Crystal	Space group	System	Method	Remark	Result	experimental value
S3 Zr1	Cmcm, no. 63	-	GFN1-xTB (tight binding)	doubtful: it relaxed to a cell whose proportions differ from the given one's by over 8%	computed smallest valence-to-conduction band gap at the same k-point 1.081 eV	S3 Zr1 (ZrSe3 type, P21/m): smallest direct gap = 2.57 eV (single crystal, E perpendicular to b, optical absorption)
Cu1 In2 P1 Se2	I-4m2, no. 119	-	HISS	-	computed smallest valence-to-conduction band gap at the same k-point 1.202 eV	-
As1 Mg2 P3 Pb2	C2, no. 5	-	LDA	-	computed smallest valence-to-conduction band gap at the same k-point 0.264 eV	-
LiCN	Pnma	-	PBEsol	-	computed smallest valence-to-conduction band gap at the same k-point 5.502 eV	-
Li1 O6 Ti2 Y1	R3, no. 146	+1% uniaxial strain along [11-20], other dimensions held	HSE06	-	computed smallest valence-to-conduction band gap at the same k-point 4.850 eV; E$_{strained}$ − E$_{unstrained}$ 0.632 meV/atom; uniaxial stress σ (positive in tension) 2.678 GPa	-
Cl6 Mg2 Pb1	P-31m, no. 162	+3.38% shear strain between [1-100] and [11-20]	HSE12s	-	computed smallest valence-to-conduction band gap at the same k-point 5.276 eV; median energy of optical transitions 10.39 eV	-
C5H10N2Te2	C2/c	at 2 GPa	r2SCAN+D3(BJ)	-	computed smallest valence-to-conduction band gap at the same k-point 1.501 eV	-
Ba4 Hf3 O12 Sn1	P4/mmm, no. 123	-	HSE06	-	computed smallest valence-to-conduction band gap at the same k-point 4.645 eV	-
Hg1 Te4 Zn3	I-42m, no. 121	-	rVV10	-	computed smallest valence-to-conduction band gap at the same k-point 0.564 eV	-
Pb3 S1 Sn3 Te5	Cm, no. 8	-2.4% biaxial strain in the (001) plane, other dimensions held	N12	-	computed smallest valence-to-conduction band gap at the same k-point 0.434 eV	-
Ag2 Hf1 Rb2 S4	C222, no. 21	-	HSE06	-	computed smallest valence-to-conduction band gap at the same k-point 3.444 eV; harmonic average of the effective mass of holes over crystal directions 0.820 m₀	-
Cd1 Mg1 Se6 Zn4	P3m1, no. 156	-2.25% uniaxial strain along [1-100]	LDA	-	computed smallest valence-to-conduction band gap at the same k-point 0.600 eV	-
Ca3 Ge1 O1	Imma, no. 74	+1.5% uniaxial strain along [010]	MS-PBEl	-	computed smallest valence-to-conduction band gap at the same k-point 0.282 eV	unstrained Ca3 Ge1 O1 (Imma): band gap = 0.8 eV (powder, diffuse reflectance)
Mo2 Se1 Te7 W2	P3m1, no. 156	+1% uniaxial strain along [1-100]	r2SCANh	-	computed smallest valence-to-conduction band gap at the same k-point 0.954 eV	-
Al1 Cl6 Co1	C2/m, no. 12	-	HSE06	-	computed smallest valence-to-conduction band gap at the same k-point 3.495 eV	-
Al6 As1 P4 Sb1	C222, no. 21	-	HSE06	-	computed smallest valence-to-conduction band gap at the same k-point 1.807 eV; harmonic average of the effective mass of holes over crystal directions 0.308 m₀	-
Br1 Cs2 I5 K4	Amm2, no. 38	+1.8% shear strain between [001] and [010]	r2SCAN	-	computed smallest valence-to-conduction band gap at the same k-point 4.420 eV	-
C$_2$H$_7$NS	Cc, no. 9	at 1.5 GPa	rVV10	-	computed smallest valence-to-conduction band gap at the same k-point 3.682 eV	-
ZrTiSSe3	Pm	+1% uniaxial strain along [001]	r2SCAN+rVV10	doubtful: the gap is so narrow that the bands may be crossed or inverted	computed smallest valence-to-conduction band gap at the same k-point 0.327 eV	-
C$_5$H$_4$N$_2$O$_3$Se$_2$	P-1, no. 2	-	HSE06+D3	-	computed smallest valence-to-conduction band gap at the same k-point 3.358 eV	-
SnPSe	Pnna	-	HSE06	-	computed smallest valence-to-conduction band gap at the same k-point 2.130 eV	-
KCO2H	Cmcm	-2% biaxial strain in the (100) plane	HSE06	-	computed smallest valence-to-conduction band gap at the same k-point 6.260 eV; median energy of optical transitions 14.83 eV; E$_{strained}$ − E$_{unstrained}$ 1.646 meV/atom; mean biaxial stress (tension positive) -0.721 GPa	-
BaCaAl4O8	Pm	-2.25% biaxial strain in the (100) plane, other dimensions held	WC	-	computed smallest valence-to-conduction band gap at the same k-point 4.554 eV	-
Cu2ZnGeSe4	Pmn21	-	evGW0@r2SCAN	-	computed smallest valence-to-conduction band gap at the same k-point 0.691 eV	Cu2ZnGeSe4 (I-4): band gap = 1.38 eV (powder, diffuse reflectance)